Simulation summary

According to r2SCAN+U, F4 Na1 Ni1 in #36 has a magnetic moment of 0.00 Bohr magnetons per atom.
At the r2SCAN level, Cd1 Hg1 S2 in #156 shows a magnetic moment of 0.00 Bohr magnetons per atom.
At the r2SCAN level, Th2O(PO4)2 in C2/m shows a magnetic moment of 0.00 Bohr magnetons per atom.
At the HSE06 level, Be2 H5 K1 in #15 shows a magnetic moment of 0.00 Bohr magnetons per atom.
According to r2SCAN+rVV10, RaThBr6 in C2/m has a magnetic moment of 0.00 Bohr magnetons per atom.
According to optB86b-vdW, rock-salt CsCl in Fm-3m has a magnetic moment of 0.00 Bohr magnetons per atom.
According to HSE06, Cu2 Li1 S4 Sb1 in #121 has a magnetic moment of 0.00 Bohr magnetons per atom.
At the r2SCAN+rVV10 level, Ca1 Zn1 in #221 shows a magnetic moment of 0.00 Bohr magnetons per atom.
According to HSEsol, Bi1 Cl6 K2 Na1 in #225 has a magnetic moment of 0.00 Bohr magnetons per atom.
At the r2SCAN level, Co1 Li1 Na4 S4 in #23 shows a magnetic moment of 0.00 Bohr magnetons per atom.
When GdPtBi (F-43m) is measured, the saturation moment per atom is 2.167 μB (single crystal, in a saturating field, 1.4 K, high-field magnetisation). According to r2SCAN+rVV10, half-Heusler GdPtBi has a magnetic moment of 0.00 Bohr magnetons per atom.
According to r2SCAN, LaLuOs4B4 in F222 has a magnetic moment of 0.00 Bohr magnetons per atom.
At the r2SCAN+D4 level, Bi1 Br1 Se1 in #62 shows a magnetic moment of 0.00 Bohr magnetons per atom.
At the r2SCAN+rVV10 level, BaZrN2 in R-3m shows a magnetic moment of 0.00 Bohr magnetons per atom.
According to r2SCAN, LuVB4 in P6/mmm has a magnetic moment of 0.00 Bohr magnetons per atom.
At the r2SCAN level, Ac1 Na1 O2 in #15 shows a magnetic moment of 0.00 Bohr magnetons per atom.